Simulation summary

Compound; Space group; Case; Method; Result; experimental value
TlAg3S2; C2/m; -; r2SCAN; mean atomic volume 22.3 Å³/atom; TlAg3S2 (Pbcn): volume 21.01 Å³/atom (diffraction)
SrTl3; Fm-3m; wavelength: 532, thickness: 10; PBEsol; "CIE b* 1; C* value in CIELAB colour space 2; solar absorptance of a flat surface 29 %; visible light transmittance of a film 10 nm thick 18 %; width of the spectral range with hyperbolic behavior 0.00 eV; reflectance difference between polarizations at 532 nm 0 points"; -
KGe2H; P6_3mc; -; r2SCAN; mean atomic volume 21.9 Å³/atom; -
LuHS; P63/mmc; -; r2SCAN+D4, averaged at 300 K; average hole effective mass 0.25 m_e; -
ordered Hf2Te0.5Se0.5; P-6m2; -; PBEsol; room-temperature resistivity 53.3 μΩ·cm; -
β-CsBiS2; -; -; r2SCAN+rVV10; mean atomic volume 34.5 Å³/atom; -
LaNi5Sb3; Pmm2; -; r2SCAN; "highest Γ-point phonon frequency without LO–TO splitting 249 cm⁻¹; wavenumber of the softest optical phonon 74 cm⁻¹; frequency ω for in-phase motion of lanthanum and its periodic copies 86 cm⁻¹"; -
CuZr2Se4; Fd-3m; -; PBEsol; "full-QHA αV/3 at room temperature (PBEsol) 9.0 ×10⁻⁶ K⁻¹; PBEsol percentage of the other modes' thermal expansion cancelled at room temperature by phonons that stiffen on expansion 9 %"; -
β-copper tetraiodomercurate; -; -; r2SCAN+rVV10; "volumetric mass density 6.18 g/cc; energy above the lowest-energy combination of other phases 5 meV atom⁻¹; E_coh 2.36 eV/atom"; density 6.116 g/cm³ (tetragonal (red))
LuP3O9 (lutetium metaphosphate); C222_1; -; r2SCAN; total magnetic moment per atom 0.00 μB/atom; -
NbSbHS2; P-6m2; -; r2SCAN, for the best-conducting or the mean polarisation; lowest plasmon energy (best-conducting or mean polarization) 1.72 eV; -
CsRh2P2; I4/mmm; -; r2SCAN; room-temperature resistivity 19.9 μΩ·cm; -
Cs2Na2BeP2; R-3m; -; r2SCAN; "volumetric mass density 2.77 g/cc; energy above the lowest-energy combination of other phases 72 meV atom⁻¹; E_coh 2.46 eV/atom"; -
NaH; P63/mmc; carriers: holes; a thermal average over PBEsol's bands (fitted to HSE06's); hole conductivity effective mass (HSE06 bands) 1.045 m_e; -
KBa2ClF4; P4/mmm; -; r2SCAN; total magnetic moment per atom 0.00 μB/atom; -
CuHgSBr; Pmma; -; r2SCAN+D4; "minimum VB1–VB2 splitting over states near the VBM 0.00 eV; hole effective mass in the lightest direction 0.42 m_e; maximum eigenvalue of the hole effective-mass tensor 12.8 m_e; VB1–VB2 splitting at the VBM 0.10 eV"; -
AgMg2InS4; Cm; -; LDA; "inverse absorption coefficient α⁻¹ at 30.4 nm from time-dependent density functional theory 46.1 nm; inverse absorption coefficient α⁻¹ at 58.4 nm from time-dependent density functional theory 21.6 nm; TD-DFT reflectivity R at λ = 30.4 nm 0.13 %; TD-DFT reflectivity R at λ = 58.4 nm 3.0 %; optical penetration depth at 30.4 nm divided by that at 58.4 nm 2.1"; -
BaBi2Sb; P4/mmm; wavelength: 532, thickness: 10; PBEsol; "smallest eigenvalue of the plasma frequency tensor 6.20 eV; reflectivity R(λ = 532 nm) 68 %; plasmonic FOM (−Re ε/Im ε) at 532 nm 0.94; L* value 87; colour coordinate a* 2; CIE b* 6"; -
Ti2CdC MAX phase; -; -; phonons alone in PBEsol, at 300 K; electron MFP at room temperature 8.3 nm; -
Ga2GeI8; C2/m; -; HSE06; theoretical VBM–CBM gap 2.34 eV; -
CaAsN; Pnma; -; r2SCAN; ΔEf -0.63 eV/atom; -
AcRh3Ga2; P6/mmm; -; r2SCAN+rVV10, from the Fermi surface; mean plasma energy ħω_p 5.43 eV; -
LuMgPd2; P4/mmm; -; r2SCAN; "mean absorption cross section per unit volume of a small sphere in water at wavelengths from 700 to 1350 nm 2.8 μm² per μm³; mean absorption cross section per unit volume of a small sphere in water at wavelengths from 400 to 700 nm 33.6 μm² per μm³"; -
Sc2WO6; P321; -; r2SCAN; ΔEf -3.21 eV/atom; -